{"formula": "C14H12ClNO", "sg": "Pc", "xc": "r²SCAN+rVV10", "shear modulus [GPa]": 6.8, "Young's modulus [GPa]": 17.4, "Poisson ratio": 0.27, "density [g/cm³]": 1.47, "hydrostatic bulk modulus [GPa]": 12.0, "universal anisotropy index": 2.0}
{"formula": "rock-salt InN", "sg": "Fm-3m", "measured": "bulk modulus = 170 GPa; InN (wurtzite, P63mc): density = 6810 kg/m³ (300 K)", "xc": "r²SCAN", "shear modulus [GPa]": 110, "Young's modulus [GPa]": 275, "Poisson ratio": 0.25, "density [g/cm³]": 8.48, "hydrostatic bulk modulus [GPa]": 186, "universal anisotropy index": 0.33}
{"formula": "Mg3AgAu2", "sg": "P-3m1", "xc": "r²SCAN", "shear modulus [GPa]": 32.0, "Young's modulus [GPa]": 85.3, "Poisson ratio": 0.33, "density [g/cm³]": 9.02, "hydrostatic bulk modulus [GPa]": 84.2, "universal anisotropy index": 2.7}
{"formula": "Sc4Ru2RhGa", "sg": "R-3m", "xc": "r²SCAN", "shear modulus [GPa]": 48.7, "Young's modulus [GPa]": 130, "Poisson ratio": 0.34, "density [g/cm³]": 6.83, "hydrostatic bulk modulus [GPa]": 135, "universal anisotropy index": 0.37}
{"formula": "FeCu5Al2", "sg": "P4/mmm", "xc": "r²SCAN", "shear modulus [GPa]": 51.6, "Young's modulus [GPa]": 139, "Poisson ratio": 0.34, "density [g/cm³]": 7.29, "hydrostatic bulk modulus [GPa]": 147, "universal anisotropy index": 4.1}
{"formula": "SrIn(BO3)2", "sg": "R-3", "xc": "r²SCAN", "shear modulus [GPa]": 38.2, "Young's modulus [GPa]": 102, "Poisson ratio": 0.33, "density [g/cm³]": 4.24, "hydrostatic bulk modulus [GPa]": 95.5, "universal anisotropy index": 1.6}
{"formula": "FePd2Au", "sg": "P4/mmm", "xc": "r²SCAN", "shear modulus [GPa]": 66.4, "Young's modulus [GPa]": 177, "Poisson ratio": 0.33, "density [g/cm³]": 12.8, "hydrostatic bulk modulus [GPa]": 176, "universal anisotropy index": 0.74}
{"formula": "GdZn", "sg": "Pm-3m", "measured": "density = 7.923 g/cm³ (CsCl type, powder, 302 K, X-ray diffraction)", "xc": "r²SCAN", "shear modulus [GPa]": 32.3, "Young's modulus [GPa]": 82.4, "Poisson ratio": 0.28, "density [g/cm³]": 8.03, "hydrostatic bulk modulus [GPa]": 61.6, "universal anisotropy index": 0.75}
{"formula": "RhPt2Zn", "sg": "Cmmm", "xc": "r²SCAN", "shear modulus [GPa]": 101, "Young's modulus [GPa]": 267, "Poisson ratio": 0.31, "density [g/cm³]": 16.1, "hydrostatic bulk modulus [GPa]": 240, "universal anisotropy index": 0.52}
{"formula": "La3Ni2Au2", "sg": "C2/m", "xc": "r²SCAN", "shear modulus [GPa]": 18.6, "Young's modulus [GPa]": 51.3, "Poisson ratio": 0.38, "density [g/cm³]": 9.19, "hydrostatic bulk modulus [GPa]": 72.1, "universal anisotropy index": 0.55}
{"formula": "ZrRh", "sg": "Pm-3m", "xc": "r²SCAN", "shear modulus [GPa]": 21.9, "Young's modulus [GPa]": 63.1, "Poisson ratio": 0.44, "density [g/cm³]": 9.13, "hydrostatic bulk modulus [GPa]": 175, "universal anisotropy index": 3.9}
{"formula": "V12CrSn3", "sg": "Pmmm", "xc": "r²SCAN", "shear modulus [GPa]": 67.4, "Young's modulus [GPa]": 172, "Poisson ratio": 0.28, "density [g/cm³]": 7.20, "hydrostatic bulk modulus [GPa]": 128, "universal anisotropy index": 0.36}
{"formula": "SrLa4In5", "sg": "P4/mmm", "xc": "r²SCAN", "shear modulus [GPa]": 20.9, "Young's modulus [GPa]": 54.3, "Poisson ratio": 0.30, "density [g/cm³]": 6.42, "hydrostatic bulk modulus [GPa]": 45.6, "universal anisotropy index": 2.8}
{"formula": "ZrTi2Al2", "sg": "P4/mbm", "xc": "r²SCAN", "shear modulus [GPa]": 73.1, "Young's modulus [GPa]": 179, "Poisson ratio": 0.22, "density [g/cm³]": 4.44, "hydrostatic bulk modulus [GPa]": 106, "universal anisotropy index": 0.25}
{"formula": "Nb4SiSe8", "sg": "R3m", "xc": "r²SCAN", "shear modulus [GPa]": 40.3, "Young's modulus [GPa]": 101, "Poisson ratio": 0.26, "density [g/cm³]": 5.97, "hydrostatic bulk modulus [GPa]": 70.0, "universal anisotropy index": 0.04}
{"formula": "Pd3In7", "sg": "Im-3m", "xc": "r²SCAN", "shear modulus [GPa]": 44.0, "Young's modulus [GPa]": 113, "Poisson ratio": 0.28, "density [g/cm³]": 8.69, "hydrostatic bulk modulus [GPa]": 86.3, "universal anisotropy index": 0.10}
{"formula": "MgTa2B6", "sg": "P6/mmm", "xc": "r²SCAN", "shear modulus [GPa]": 242, "Young's modulus [GPa]": 557, "Poisson ratio": 0.15, "density [g/cm³]": 9.17, "hydrostatic bulk modulus [GPa]": 263, "universal anisotropy index": 0.10}
{"formula": "MgZr5In6", "sg": "C2/m", "xc": "r²SCAN", "shear modulus [GPa]": 52.6, "Young's modulus [GPa]": 133, "Poisson ratio": 0.26, "density [g/cm³]": 7.41, "hydrostatic bulk modulus [GPa]": 92.7, "universal anisotropy index": 0.43}
{"formula": "EuPtIn4", "sg": "Cmcm", "xc": "r²SCAN", "shear modulus [GPa]": 31.2, "Young's modulus [GPa]": 81.0, "Poisson ratio": 0.30, "density [g/cm³]": 9.33, "hydrostatic bulk modulus [GPa]": 66.3, "universal anisotropy index": 0.75}
{"formula": "Pd3Au4Bi", "sg": "I4/mmm", "xc": "r²SCAN", "shear modulus [GPa]": 20.8, "Young's modulus [GPa]": 59.3, "Poisson ratio": 0.43, "density [g/cm³]": 15.4, "hydrostatic bulk modulus [GPa]": 138, "universal anisotropy index": 0.66}
{"formula": "BiMgPtO6", "sg": "P42nm", "xc": "r²SCAN", "shear modulus [GPa]": 70.9, "Young's modulus [GPa]": 186, "Poisson ratio": 0.31, "density [g/cm³]": 8.22, "hydrostatic bulk modulus [GPa]": 165, "universal anisotropy index": 2.3}
{"formula": "Ca3SbP", "sg": "Cmcm", "xc": "r²SCAN+rVV10", "shear modulus [GPa]": 25.3, "Young's modulus [GPa]": 63.6, "Poisson ratio": 0.26, "density [g/cm³]": 3.05, "hydrostatic bulk modulus [GPa]": 43.7, "universal anisotropy index": 0.43}
{"formula": "byströmite (MgSb2O6)", "measured": "density = 5.7 g/cm³ (bystromite)", "xc": "r²SCAN", "shear modulus [GPa]": 107, "Young's modulus [GPa]": 270, "Poisson ratio": 0.26, "density [g/cm³]": 5.99, "hydrostatic bulk modulus [GPa]": 185, "universal anisotropy index": 1.2}
{"formula": "Rh3Zn2Ga", "sg": "Cmmm", "xc": "r²SCAN", "shear modulus [GPa]": 92.4, "Young's modulus [GPa]": 241, "Poisson ratio": 0.30, "density [g/cm³]": 10.6, "hydrostatic bulk modulus [GPa]": 203, "universal anisotropy index": 0.25}